{"compound": "LaPb3", "space_group": "Pm-3m", "method": "DFT-PBEsol", "volume [Å³/atom]": 29.0, "lab value": "volume 30.16 Å³/atom (diffraction)"}
{"compound": "Lu2GaAlO6", "space_group": "Cm", "method": "SevenNet-l3i5 (machine-learned potential)", "remark": "without LO-TO splitting", "highest-frequency Γ mode without LO–TO splitting [cm^-1]": 763}
{"compound": "Li2PbNP", "space_group": "P4/mmm", "method": "DFT-PBE", "ρ_calc [g/cc]": 5.668, "average nearest-neighbor distance [Å]": 2.266, "lattice parameter a [Å]": 4.065, "c-axis length [Å]": 4.717, "average P-site bond length (12 nearest neighbors) [Å]": 3.034}
{"compound": "ordered Sn0.5Ge0.5", "space_group": "P63/mmc", "method": "DFT-PBEsol", "remark": "doubtful: it relaxed to a cell whose proportions differ from the given one's by over 8%", "volume [Å³/atom]": 23.5}
{"compound": "AlCdInO4", "space_group": "R3m", "method": "MACE-MPA-0+D3(BJ) (machine-learned potential)", "elastic constant C44 [GPa]": 24.24, "Hill-averaged Poisson ratio": 0.381, "isotropic aggregate VP [km/s]": 5.779, "S-wave velocity of the polycrystalline material [km/s]": 2.534, "Debye temperature derived from elastic moduli [K]": 367.6}
{"compound": "ordered ZrS1.75Se0.25", "space_group": "R3m", "method": "DFT (LDA)", "remark": "doubtful: it includes the strain energy of another functional's geometry", "E_form [eV/atom]": -1.60}
{"compound": "D022 TiAl3", "method": "PBEsol+SOC", "E_form [eV/atom]": -0.41, "lab value": "formation enthalpy -146.44 kJ/mol, or -0.37944 eV/atom (298 K)"}
{"compound": "GaSe", "system": "2D slab, +1% in-plane biaxial strain", "method": "DFT (LDA)", "lowest zone-center optical phonon frequency (negative if imaginary) [cm^-1]": 53.86}
{"compound": "PtS2", "system": "2D slab, same cell size and shape as PtSe2", "method": "DFT-r2SCAN", "electron affinity χ [eV]": 4.87}
{"compound": "InCuSnBi", "space_group": "P3m1", "method": "DFT (LDA)", "theoretical band gap [eV]": 0.00}
{"compound": "Pt2Co3Ni3", "space_group": "P4mm", "method": "EAM (force field)", "Voigt–Reuss–Hill shear modulus [GPa]": 60.87, "Hill-averaged Young's modulus [GPa]": 165.8, "elastic constant C11 [GPa]": 243.3, "elastic constant C12 [GPa]": 179.6, "elastic constant C13 [GPa]": 179.4, "elastic constant C33 [GPa]": 242.2}
{"compound": "Sr2HfRuO6", "space_group": "I4/m", "method": "DFT-PBE", "ρ_calc [g/cc]": 6.960, "average nearest-neighbor distance [Å]": 2.138, "lattice parameter a [Å]": 5.684, "c-axis length [Å]": 8.134, "average Hf-site bond length (6 nearest neighbors) [Å]": 2.065}